We ran DFT-PBE on Pb2ScBiO6 in P4/mmm (at 1.5 GPa) and found that its calculated electronic band gap is 0.00 eV.
When Al1 In1 O3 in P63/mmc is calculated with PBE+D3(BJ), the average volume per atom is 11.1 Å^3/atom.
When a nanosheet of S1 Se5 Ta3 is calculated with PET-OMat-S (machine-learned potential), the formation energy per atom is -0.86 eV per atom.
When Y2Sc4GaN7 in R3m (on the lattice of Y2Sc4InN7) is calculated with DFT-PBE, the harmonic average of the effective mass of holes over crystal directions is 0.596 m₀.
We ran DFT-PBE on ordered K0.5Rb1.5NiO2 in Amm2 (-2.4% equibiaxial strain in (001)) and found that its magnetic moment per atom is 0.40 μB per atom.
When spinel tin nitride is calculated with DFT-PBEsol, the density is 7.406 g/cm^3, the average nearest-neighbour interatomic distance is 2.122 Å, the a-axis length is 9.042 Å and the average distance from the Sn site to its first coordination shell is 2.161 Å. In the lab, Sn3N4 (Fd-3m) shows a density of 7.42 g/cm³ (γ, spinel) and a = 9.037 Å (powder, neutron diffraction).
We ran DFT-PBEsol on lithium scandate (LiScO2) in Pnma (remark: doubtful) and found that its harmonic average of the effective mass of holes over crystal directions is 0.978 m₀.
When In1 S1 Se1 Tl1 in P4/mmm (P = 1 GPa) is calculated with DFT-PBE, the a-axis length is 4.138 Å, the cell length c is 5.807 Å, the density is 7.183 g/cm^3, the average nearest-neighbour interatomic distance is 2.904 Å, the shortest bond length from Tl to its first coordination sphere is 2.904 Å and the maximum first-shell Tl–neighbour separation r_max is 2.926 Å.
We ran DFT-PBE on cubic Li3Bi in Fm-3m and found that its bulk modulus B is 29 GPa.
When Ga4I7 in R-3m is calculated with PET-OMAD-S (machine-learned potential), the formation energy per atom is -0.46 eV per atom.
When SnO2 in P6222 is calculated with PET-MAD-S 1.6+D3(BJ) (machine-learned potential), the average volume per atom is 22.4 Å^3/atom. As measured, SnO2 (P42/mnm) has a volume of 11.92 Å³/atom (diffraction).
We ran DFT-PBEsol on PtNiGe3 in P3m1 and found that its average volume per atom is 16.1 Å^3/atom.
We ran PW91 on As1 Eu1 N1 Sn1 in P3m1 and found that its magnetic moment per atom is 1.82 μB per atom.
When TaNbN2 in P-6m2 is calculated with PET-MAD-S 1.6 (machine-learned potential), the Hill-averaged shear modulus GH is 219.3 GPa, the isotropic Young's modulus in the Voigt–Reuss–Hill (VRH) scheme is 522.8 GPa, the elastic modulus C11 is 545.4 GPa, the elastic modulus C12 is 148.7 GPa, the elastic modulus C13 is 108.8 GPa and the elastic modulus C33 is 732.0 GPa.
When LaScSi2O7 in C2 is calculated with MACE-MPA-0 (machine-learned potential), the lowest optical phonon frequency at Γ (imaginary shown as negative) is 79.08 1/cm.
We ran r2SCAN+rVV10 on chalcopyrite silver gallium sulfide and found that its calculated Eg^dir is 1.322 eV. Experimentally, AgGaS2 (I-42d) has a band gap of 2.67 eV (powder, UV-visible diffuse reflectance).
We ran DFT-PBE on hcp gold and found that its bulk modulus B is 137 GPa. Experimentally, Au (fcc, Fm-3m) has a bulk modulus of 173 GPa.
When C40 TiSi2 in P6222 is calculated with DFT-PBEsol, the density is 4.152 g/cm^3, the average nearest-neighbour interatomic distance is 2.562 Å, the a-axis length is 4.690 Å, the cell length c is 6.554 Å and the average distance from the Ti site to its 10 nearest neighbors is 2.656 Å. Experiment gives TiSi2 (Fddd) a density of 4.043 g/cm³. Experiment gives TiSi2 (P6422) a = 4.71, c = 6.53 Å (film, convergent-beam electron diffraction with pattern matching).
We ran DFT-PBEsol on Cs2 Ge1 O4 Pb1 in C2 (remark: doubtful) and found that its harmonic average of the effective mass of holes over crystal directions is 3.650 m₀.
When ordered Sr0.5Ca0.5SnO3 in Fm-3m (P = 7.5 GPa) is calculated with revTPSS, the me* is 0.23 m₀.
We ran DFT (r2SCAN) on tin disulfide (SnS2) in I-42d (remark: doubtful: it includes the strain energy of another functional's geometry) and found that its formation energy per atom is -0.42 eV per atom. In experiments on SnS2 (P-3m1), the formation enthalpy is -154 kJ/mol (298 K).
When ordered In0.25Al0.75Sb0.5As0.5 in Amm2 is calculated with r2SCAN+D3(BJ), the Hill-averaged shear modulus GH is 34.16 GPa, the isotropic Young's modulus in the Voigt–Reuss–Hill (VRH) scheme is 86.70 GPa, the ν (Hill average) is 0.269, the empirical Vickers hardness estimate is 5.158 GPa and the longitudinal wave speed cL in a polycrystal is 4.886 km s⁻¹.
We ran PBE0@PBE on Pb2 Se6 Sn1 Zr1 in Cm (shear strain of +0.75% between the [100] and [010] directions) and found that its calculated Eg^dir is 2.271 eV.
We ran DFT-PBEsol on alpha-germanium nitride (-1.5% strain applied along the [1-100] axis) (remark: doubtful) and found that its harmonic average of the effective mass of holes over crystal directions is 1.374 m₀.
We ran DFT (r2SCAN) on Co2 Mn3 Ni1 in P4/mmm and found that its density of states within about 0.2 eV of the Fermi energy is 0.586 states/eV per atom, its spin polarization near EF is 83.34 % and its maximum site-projected spin moment is 3.428 Bohr magnetons.
When Pd2 Si2 Th1 in I4/mmm is calculated with DFT-PBEsol, the lowest optical phonon frequency at Γ (imaginary shown as negative) is 95.25 1/cm.
We ran PET-OMat-S (machine-learned potential) on Zr2TaCo2Si3 in Cmc21 and found that its bulk modulus B is 172 GPa.
We ran PET-MAD-S 1.6 (machine-learned potential) on ordered Hf0.5Zr0.5C in P4/mmm and found that its elastic modulus C44 is 153.7 GPa, its ν (Hill average) is 0.185, its longitudinal wave speed cL in a polycrystal is 6.723 km s⁻¹, its polycrystalline transverse sound velocity is 4.180 km s⁻¹ and its Debye temperature ΘD from the average sound velocity is 585.9 K.
When Bi1 C2 V1 in P63mc is calculated with r2SCAN+D3(BJ), the average volume per atom is 17.1 Å^3/atom.
We ran DFT (r2SCAN) on Ru1 S4 Ti1 in Cmmm (P = 2.5 GPa) and found that its density of states within about 0.2 eV of the Fermi energy is 0.555 states/eV per atom.
We ran HSE06@PBE on Al2PAs in Cc and found that its calculated electronic band gap is 2.13 eV.
We ran DFT-PBEsol on TaInSe2 in P-6m2 (+3% shear strain between [0001] and [1-100]) and found that its average nearest-neighbour interatomic distance is 2.664 Å, its shortest bond length from Ta to its first coordination sphere is 2.571 Å and its maximum first-shell Ta–neighbour separation r_max is 2.573 Å.